Calculated properties

compound  space group  case  method  remark  cell volume per atom [Å^3/atom]  experimental value
RuIn3  P42/mnm, #136  +2.4% uniaxial strain along [110]  rMS-RPBEl  -  22.8  -
ordered Cd0.4Hg0.4Zn0.2Se  Cm, #8  +0.75% biaxial strain in the (001) plane  LC-ωPBE  -  26.6  -
ordered ZrSi0.5Ge0.5O4  I-4m2, #119  -  PET-OMAD-S (machine-learned potential)  -  11.3  -
BiSbAlS4Br  Cm, #8  -  LDA  -  22.2  -
Ca2Pt3Si  R-3m, #166  -  HSE06  -  18.0  -
Hf5Al  Cmmm  -  PBEsol  -  20.4  -
FeNi3  P4/mmm, #123  -  MACE-MPA-0 (machine-learned potential)  not the ground state  11.2  FeNi3 (Pm-3m): volume 11.14 Å³/atom (diffraction)
LiHgBr3  C2/m, #12  -1% biaxial strain in the (001) plane  PBEsol+D3(BJ)  -  25.8  -